Within r²SCAN+D4, K3RbI4 (space group Cmmm) is found to have a ΔHf of -1.9 eV/atom. Within GGA-PBEsol, ordered PbS₀.₅Se₀.₅ (space group R3̄m) is found to have a ΔHf of -0.5 eV/atom. AlZrC₂ (space group P4/mmm) was studied in RPA@r²SCAN, where its ΔHf equals -0.1 eV/atom. 8H-SiC ((0001) plane strained biaxially by +1%) was studied in Tersoff (force field), where its atomic volume equals 10 Å^3/atom. As measured, unstrained SiC (8-layer polytype, P63mc) has a volume of 10.34 Å³/atom (diffraction).